Computed values

crystal, symmetry, system, experiment, theory, remark, result
tetragonal AgOSY, I-4m2, pressure: 2 GPa, -, PET-MAD-S 1.6 (machine-learned potential), without LO-TO splitting, highest zone-center phonon 411 cm-1
orthorhombic In2SSe, Pmn21, -, -, GGA-PBE, -, formation energy -0.5 eV/atom
tetragonal Ba3Se9Ti2Zr, P4mm, +2.4% (100) biaxial strain, -, GGA-PBEsol, -, volume 27 Å³/atom
hexagonal KO3PZn4, P-6m2, -, -, MACE-MPA-0 (machine-learned potential), -, shear modulus (Hill average) 26.55 GPa; Young's modulus (Hill average) 70.33 GPa; elastic constant C11 144.6 GPa; elastic constant C12 69.46 GPa; elastic constant C13 29.64 GPa; elastic constant C33 88.73 GPa
MoSe4W, -, "sheet, +2.25% uniaxial strain along the shortest lattice vector", -, GFN1-xTB (tight binding), -, electron effective mass 0.56 m_e
trigonal GeP2Si, P3m1, pressure: 2 GPa, -, rVV10, -, change in volume -5.433 %
hexagonal-diamond Ge, P63/mmc, +1.2% shear strain between [11-20] and [0001], -, r²SCAN, doubtful: so small a gap may close between the k-points, theoretical band gap 0.1 eV
cubic Pd5Ti, F-43m, -, -, EAM (force field), -, lowest optical phonon at the zone centre (negative if imaginary) -48.13 cm⁻¹
Te2V2O9, Fdd2, "+2% biaxial strain in the (001) plane, other dimensions held", "unstrained Te2V2O9 (Fdd2): band gap 2.0 eV (single crystal, absorption edge)", GGA-PBE, -, theoretical band gap 2.3 eV
B2 NiMn, Pm-3m, +2% biaxial strain in the (001) plane, -, r²SCAN, -, magnetic moment 2.4 μB/atom
cubic perovskite AlLaO3, -, -, -, GGA-PBE, doubtful: it includes the strain energy of another functional's geometry, energy relative to the Imma structure 5.75 meV/atom
B1 SeSr, -, -, "optical gap 3.73 eV (NaCl type, 300 K, absorption edge)", GW (G0W0 from LDA), -, theoretical band gap 3.5 eV